Simulation summary

- CaSrNF [R3m]: PBEsol formation energy -1.94 eV per atom
- AuAg [P-6m2]: vdW-DF3-opt1 density of states within about 0.2 eV of the Fermi level 0.295 states/eV per atom, mean Fermi velocity 12.60 10⁵ m/s
- YPd4CuGa2 [P4/mmm, #123]: r²SCAN formation energy -0.61 eV per atom
- hcp cobalt [P63/mmc, #194], -2% uniaxial strain along [1-100]: EAM (force field) (remark: without LO-TO splitting) highest zone-center phonon 360 cm⁻¹
- Ag2CuAsS4 [I-4]: PBEsol volume 20.3 Å³ per atom
- alpha-Bi2SeO5, -1.6% biaxial strain in the (100) plane: r2SCAN+D3(BJ) volume 15.5 Å³ per atom; vs experiment: unstrained Bi2SeO5 (Aem2): volume 15.91 Å³/atom (293 K, diffraction)
- ZrZnNi4 [F-43m, #216], at 2.5 GPa: r²SCAN volume 12.4 Å³ per atom
- Mg4Sn3GeP8 [P1]: PET-OMAD-S (machine-learned potential) bulk modulus 59 GPa